{"formula": "Sr2Rh3Sb4(001) slab", "sg": "Fmmm", "case": "13.3 Å film", "xc": "HSEsol", "remark": "doubtful: it includes the strain energy of another functional's geometry", "specific surface energy [J m⁻²]": 0.29}
{"formula": "Ga2Al2B2AsP5", "sg": "C2", "xc": "PBEsol", "remark": "doubtful: it relaxed to a cell whose proportions differ from the given one's by over 8%", "me* [m_0]": 0.32}
{"formula": "Ti2TaNb8", "sg": "C2/m", "case": "(100) surface, 11.6 Å film", "xc": "r2SCAN", "vacuum work function [eV]": 3.47}
{"formula": "SrLa2", "sg": "P-3m1", "xc": "TM", "average DOS within approximately ±0.2 eV of the Fermi level [states/eV per atom]": 1.510, "mean magnitude of the group velocity on the Fermi surface [10⁵ m/s]": 2.242}
{"formula": "L12 AuCu3", "sg": "Pm-3m", "case": "Fe_Cu defect, 1 in 24", "xc": "r2SCAN", "unit cell dimension a [angstrom]": 3.741, "average distance from the dopant site to its 12 nearest neighbors [angstrom]": 2.655, "relative change in volume per atom [%]": 0.334}
{"formula": "Th3N4", "sg": "R-3m", "case": "N_i^0 defect, 28-atom cell", "xc": "HSE06", "theoretical largest gap near EF [eV]": 1.683, "theoretical HOMO-LUMO energy gap ΔEHL [eV]": 0.348, "total spin moment per cell [μB]": 1, "max. atomic spin moment ms [μB]": 0.240, "experiment": "undoped Th3N4 (R-3m): band gap 1.7 eV"}
{"formula": "Y3Ni2CuAl3(10-10) slab", "sg": "P-62m", "case": "18.1 Å film", "xc": "vdW-DF3-opt2", "theoretical Eg [eV]": 0.00}
{"formula": "Ba3Ag2Sn2(010) slab", "sg": "C2/m", "case": "4.9 Å film", "xc": "PBEsol", "average DOS within approximately ±0.2 eV of the Fermi level [states/eV per atom]": 0.923}
{"formula": "CoRh3As4P4", "sg": "P1", "xc": "WC", "remark": "doubtful: it includes the strain energy of another functional's geometry", "ΔEf [eV atom⁻¹]": -0.60}
{"formula": "Ti3CoSi2", "sg": "Pnnm", "xc": "HSE06", "average DOS within approximately ±0.4 eV of the Fermi level [states/eV per atom]": 0.494}
{"formula": "HfNbAg", "case": "(100) slab, about 8 Å thick", "xc": "PBEsol", "vacuum work function [eV]": 3.76}
{"formula": "BaPt2As2", "sg": "I4/mmm", "case": "Si substituting for As, 1 in 10", "xc": "r2SCAN", "ΔE_sub [eV]": -0.09}
{"formula": "TiMo2Ga2(100) slab", "sg": "P4/mbm", "case": "13.3 Å film", "xc": "HSE06", "remark": "doubtful: it includes the strain energy of another functional's geometry", "specific surface energy [J m⁻²]": 2.92}
{"formula": "Li2PdBr6", "sg": "P-31m", "case": "V_Li^0 defect, 27-atom cell, from the pure elements", "xc": "rVV10", "defect formation energy [eV]": 3.97}
{"formula": "CsTlF2(001) slab", "sg": "C2/m", "case": "10.8 Å film", "xc": "HSE06", "electron affinity (EA) [eV]": 1.41}
{"formula": "Ba4MgIn(110) slab", "sg": "P4/mmm", "case": "9.0 Å film", "xc": "HSEsol+SOC", "vacuum work function [eV]": 2.63}
{"formula": "zinc-blende InSb", "case": "Gd_In defect, 6.25% Gd", "xc": "PBEsol", "unit cell dimension a [angstrom]": 6.555, "average distance from the dopant site to its 4 nearest neighbors [angstrom]": 2.982, "relative change in volume per atom [%]": 1.600}
{"formula": "Ti3Ta2Al2C3", "sg": "R-3m", "xc": "r2SCAN+SOC", "average DOS within approximately ±0.4 eV of the Fermi level [states/eV per atom]": 0.291}
{"formula": "Ti2WMoC3", "sg": "P1", "case": "Ta_Mo defect, 1 in 4", "xc": "PET-OMAD-S (machine-learned potential)", "ΔE_sub [eV]": -0.69}
{"formula": "TiMo", "sg": "Pm-3m", "xc": "EAM (force field)", "cell volume per atom [Å³ per atom]": 16.4}
{"formula": "MgZn3Pt6Si2", "sg": "R3m", "xc": "PBEsol", "remark": "doubtful: the cell and its end members may not have kept one structure", "mixing energy relative to Mg2Pt3Si and Zn2Pt3Si in the R-3m structure [meV/atom]": -6.033}
{"formula": "HfPdCu", "sg": "I4mm", "case": "(110) surface, 14.3 Å film", "xc": "PBEsol", "specific surface energy [J m⁻²]": 1.77}
{"formula": "ordered Mg0.25Cd0.75S0.5Se0.5", "sg": "Amm2", "case": "V_S^0 defect (next to 4 Cd), 32-atom cell", "xc": "DD-RSH-CAM", "theoretical largest gap near EF [eV]": 2.696, "theoretical HOMO-LUMO energy gap ΔEHL [eV]": 2.696}
{"formula": "Sc4FeCo3", "sg": "I4/mmm", "xc": "HISS", "average DOS within approximately ±0.2 eV of the Fermi level [states/eV per atom]": 0.271}
{"formula": "CuGa5Te8", "sg": "C2", "case": "Sb_Te defect (site 1 of 4), 1 in 24", "xc": "HSE06", "theoretical HOMO-LUMO energy gap ΔEHL [eV]": 0.000}
{"formula": "Sr2CdAs2(100) slab", "sg": "Cmc21", "case": "8.8 Å film", "xc": "PBEsol+D3(BJ)", "theoretical smallest valence-to-conduction band gap at the same k-point [eV]": 0.402}
{"formula": "inverse Heusler Fe2CoGe", "case": "Be_Co defect, 1 in 8", "xc": "r2SCAN", "average DOS within approximately ±0.4 eV of the Fermi level [states/eV per atom]": 0.546, "spin polarization near EF [%]": -26.46, "max. atomic spin moment ms [μB]": 2.888}
{"formula": "ZnBr2", "case": "sheet", "xc": "r2SCAN+D3(BJ)-ATM", "electron affinity (EA) [eV]": 3.17}
{"formula": "TaWN2(110) slab", "sg": "Cmc21", "case": "12.2 Å film", "xc": "LDA", "average DOS within approximately ±0.2 eV of the Fermi level [states/eV per atom]": 0.430}
{"formula": "BaPd2Al9", "sg": "P6/mmm", "case": "neutral Al-on-Pd antisite, 24-atom cell", "xc": "TM", "average DOS within approximately ±0.4 eV of the Fermi level [states/eV per atom]": 0.415}
{"formula": "Hf3Rh2In3", "sg": "P31m", "xc": "r2SCAN+SOC", "average DOS within approximately ±0.4 eV of the Fermi level [states/eV per atom]": 0.415}
{"formula": "BaRu2Ge2", "sg": "Fddd", "case": "(010) surface, 10.5 Å film", "xc": "HSE06", "theoretical Eg [eV]": 0.00}